Calculated properties

- orthorhombic sodium metatantalate in #62: DFT (PBE) lowest zone-centre optic mode frequency (negative when imaginary) 53.92 cm-1, average high-frequency dielectric constant 5.283, long-wavelength refractive index n∞ averaged over polarisation directions 2.299
- NbW3Se8 in #44: DFT-LDA (remark: doubtful) average DOS within approximately ±0.4 eV of the Fermi level 0.264 states/eV per atom
- Ti2HfCN2 in #44, uniaxial strain ∥ [100]: +1%, transverse dimensions constant: DFT (PBEsol) average DOS within approximately ±0.2 eV of the Fermi level 0.364 states/eV per atom, strain-induced change in total energy 1.574 meV atom⁻¹, stress along the uniaxial loading direction (positive for tension) 5.007 GPa
- cobalt monoaluminide (CoAl) in #166: r2SCAN meta-GGA (remark: doubtful: it includes the strain energy of another functional's geometry) E_f -0.16 eV per atom [measured: CoAl (Pm-3m): formation enthalpy -113 kJ/mol]
- RuVO4 in #14: DFT (PBEsol) E_f -1.65 eV per atom
- L11 silver antimony ditelluride: PBEsol+D3(BJ) average DOS within approximately ±0.2 eV of the Fermi level 0.245 states/eV per atom
- ordered HfS1.6Se0.4 in #164: PET-OMat-S+D3(BJ) (machine-learned potential) (remark: without LO-TO splitting) highest-frequency Γ mode without LO–TO splitting 333 cm-1
- M'-yttrium orthotantalate in #13: AM05 (remark: doubtful: it includes the strain energy of another functional's geometry) energy difference ΔE with respect to the P-4m2 phase -212.2 meV atom⁻¹
- YScB2N4 in #8: DFT (PBE) (remark: doubtful) electron effective mass 1.00 m_e
- elpasolite cesium lithium lanthanum chloride in #225: BLYP E_f -2.41 eV per atom
- K3CO3F in R-3c, -2% biaxial strain in the (10-10) plane: DFT (PBE) average volume per atom 16.6 Å³ per atom [measured: unstrained K3CO3F (R-3c): volume 16.27 Å³/atom (diffraction)]
- ditantalum pentoxide (Ta2O5) in #65, under uniaxial strain of -1.5% in the [100] direction: DFT (PBE) hole eff. mass (directional harmonic avg.) 2.232 m_e, strain-induced change in total energy 2.597 meV atom⁻¹, stress along the uniaxial loading direction (positive for tension) -3.733 GPa
- TaNbP2 in Imm2, +3% biaxial strain in the (100) plane: DFT (PBEsol) calculated energy band gap 0.00 eV
- SnGe in F-43m: DFT (PBEsol) average volume per atom 28.5 Å³ per atom
- ordered InSb0.25As0.75 in #215, (001) biaxial strain, ε = +3%: DFT (PBE) (remark: without LO-TO splitting) highest-frequency Γ mode without LO–TO splitting 184 cm-1
- tungsten mononitride (WN) in #194: DFT-LDA density 16.83 g cm⁻³, mean distance to the closest neighbouring atom 2.161 Å, lattice constant a 2.809 Å, c lattice constant 5.711 Å, shortest W–X distance (X any atom) 2.161 Å [measured: WN (hexagonal, P-6m2): density 15940 kg/m³]
- ordered Si0.5Sn0.5 in #156: PET-OMAD-S (machine-learned potential) average volume per atom 26.9 Å³ per atom
- ordered TlGaSe0.5Te1.5 in #42, (100) biaxial strain, ε = +1%: DFT (PBEsol) lattice constant a 6.629 Å, unit-cell parameter b 11.72 Å, c lattice constant 11.88 Å, density 7.268 g cm⁻³, mean distance to the closest neighbouring atom 2.745 Å, minimum first-shell distance around Se 2.455 Å
- Sb4S3Se3, sheet, +1% biaxial strain in its plane: DFT (PBE) (remark: doubtful) VBM depth below vacuum 5.61 eV
- Hf2SiO in R-3m: DFT-LDA (remark: doubtful) average DOS within approximately ±0.2 eV of the Fermi level 0.237 states/eV per atom
- Pd3Ir in #221: SevenNet-l3i5 (machine-learned potential) compression modulus 213 GPa
- ordered In0.5Ga0.5P0.5As0.5 in #156, (0001) biaxial strain, ε = -0.8%: MACE-MPA-0 (machine-learned potential) average volume per atom 25.0 Å³ per atom
- Co3NiSb2As6 in #10: DFT (PBE) E_f -0.22 eV per atom
- VPt3S8 in #10, lattice fixed to that of VPt3Se8: DFT-LDA average DOS within approximately ±0.4 eV of the Fermi level 0.405 states/eV per atom, spin polarisation of the electronic states near the Fermi level 60.00 %, highest spin magnetic moment among all atomic sites 1.279 μB